K4BeAs2 (R-3m): calculated and measured properties

Lattice constant c. In the lab it is 25.8 Å (diffraction). Calculations give 25.74 Å with PBEsol and 25.87 Å with r2SCAN.

Volume. Measurements give 34.33 Å³/atom (diffraction). Calculations give 35.14 Å³/atom with PET-OMat-S (machine-learned potential), 35.6 Å³/atom with SevenNet-l3i5 (machine-learned potential), 34.33 Å³/atom with r2SCAN, 31.91 Å³/atom with HSE06+D3, 31.47 Å³/atom with LDA, 33 Å³/atom with PET-MAD-S 1.6+D3(BJ) (machine-learned potential), 33.57 Å³/atom with PBEsol, 34.49 Å³/atom with HSE06, 33.65 Å³/atom with r2SCAN+rVV10 and 35.09 Å³/atom with PBE.

Lattice constant a. In the lab it is 5.681 Å. Calculations give 5.674 Å with r2SCAN and 5.623 Å with PBEsol.